- trigonal Cd3Se2Te (P3m1), biaxially strained by +1% in the (0001) plane: r2SCAN (remark: without LO-TO splitting) maximum zone-center phonon frequency (no LO-TO splitting) 187 cm⁻¹
- tetragonal ordered Cd0.5Zn0.5S (P-4m2): PBEsol (remark: without LO-TO splitting) maximum zone-center phonon frequency (no LO-TO splitting) 307 cm⁻¹
- trigonal MnMoP2 (P-3m1): PET-OMat-S (machine-learned potential) (remark: without LO-TO splitting) maximum zone-center phonon frequency (no LO-TO splitting) 443 cm⁻¹
- cubic HfZr2Al (Fm-3m): PET-OMat-S (machine-learned potential) (remark: without LO-TO splitting) maximum zone-center phonon frequency (no LO-TO splitting) 238 cm⁻¹
- trigonal AlBN2 (P3m1), biaxially strained by -2% in the (0001) plane: PET-OMAD-S (machine-learned potential) (remark: without LO-TO splitting) maximum zone-center phonon frequency (no LO-TO splitting) 1161 cm⁻¹
- GeSi7 (P-43m), -2% uniaxial strain along [111]: GFN1-xTB (tight binding) (remark: without LO-TO splitting) maximum zone-center phonon frequency (no LO-TO splitting) 454 cm⁻¹
- tetragonal Zr3GeO8 (P-4m2): MACE-MPA-0+D3(BJ) (machine-learned potential) (remark: without LO-TO splitting) maximum zone-center phonon frequency (no LO-TO splitting) 660 cm⁻¹
- InTaC2 (P63mc), on the lattice of InVC2: PBEsol (remark: without LO-TO splitting) maximum zone-center phonon frequency (no LO-TO splitting) 926 cm⁻¹
- trigonal ordered CuIn0.5Al0.5O2 (P-3m1): PBE (remark: without LO-TO splitting) maximum zone-center phonon frequency (no LO-TO splitting) 718 cm⁻¹
- cubic Be2Ge (Fm-3m), biaxially strained by +1.5% in the (110) plane: MACE-MPA-0 (machine-learned potential) (remark: without LO-TO splitting) maximum zone-center phonon frequency (no LO-TO splitting) 390 cm⁻¹
- cubic Zr3N4 (I-43d): SevenNet-0+D3(BJ) (machine-learned potential) (remark: without LO-TO splitting) maximum zone-center phonon frequency (no LO-TO splitting) 728 cm⁻¹
- rhombohedral InSbSe2Te (R3m): r2SCAN+D3(BJ) (remark: without LO-TO splitting) maximum zone-center phonon frequency (no LO-TO splitting) 197 cm⁻¹
- wurtzite GaAs, uniaxial strain ∥ [0001]: +3.6%: MACE-MPA-0 (machine-learned potential) (remark: without LO-TO splitting) maximum zone-center phonon frequency (no LO-TO splitting) 241 cm⁻¹ [observed: GaAs (P63mc): highest zone-centre phonon = 267 cm⁻¹ (nanostructure, Raman scattering at room temperature)]
- Nb3TaSi8 (C222): PET-OMat-S (machine-learned potential) (remark: without LO-TO splitting) maximum zone-center phonon frequency (no LO-TO splitting) 410 cm⁻¹
- rhombohedral TiRuO3 (R3c): MACE-MPA-0 (machine-learned potential) (remark: without LO-TO splitting) maximum zone-center phonon frequency (no LO-TO splitting) 537 cm⁻¹
- rhombohedral Al2S3 (R-3c), +3% biaxial strain in (0001), no Poisson relaxation: PBE (remark: without LO-TO splitting) maximum zone-center phonon frequency (no LO-TO splitting) 370 cm⁻¹
- monoclinic LaB3O6 (C2): PBE (remark: without LO-TO splitting) maximum zone-center phonon frequency (no LO-TO splitting) 1412 cm⁻¹
- rhombohedral ordered InTe0.5Se0.5 (R3m): PBE+D3(BJ) (remark: without LO-TO splitting) maximum zone-center phonon frequency (no LO-TO splitting) 208 cm⁻¹
- monoclinic ordered Sn0.5Ge0.5O2 (P21/c), +1.6% biaxial strain in (001), no Poisson relaxation: PBEsol (remark: without LO-TO splitting) maximum zone-center phonon frequency (no LO-TO splitting) 659 cm⁻¹
- tetragonal KNa2PS4 (I-42m), in the unit cell of KAg2PS4: PBE (remark: without LO-TO splitting) maximum zone-center phonon frequency (no LO-TO splitting) 548 cm⁻¹
- delafossite LuAgO2 (R-3m), uniaxial strain ∥ [11-20]: +1.5%: optB88-vdW (remark: without LO-TO splitting) maximum zone-center phonon frequency (no LO-TO splitting) 587 cm⁻¹
- hexagonal CrSi2, at p = 1.5 GPa: PBEsol (remark: without LO-TO splitting) maximum zone-center phonon frequency (no LO-TO splitting) 489 cm⁻¹ [observed: CrSi2 (P6422) at ambient pressure: highest zone-centre phonon = 456 cm⁻¹ (single crystal, 295 K, circularly polarised Raman)]
- tetragonal Ba4Zr3SnO12 (P4/mmm), biaxially strained by -2% in the (001) plane: r2SCAN (remark: without LO-TO splitting) maximum zone-center phonon frequency (no LO-TO splitting) 691 cm⁻¹
- monoclinic InGa5P6 (Cm): r2SCAN+D3(BJ)-ATM (remark: without LO-TO splitting) maximum zone-center phonon frequency (no LO-TO splitting) 391 cm⁻¹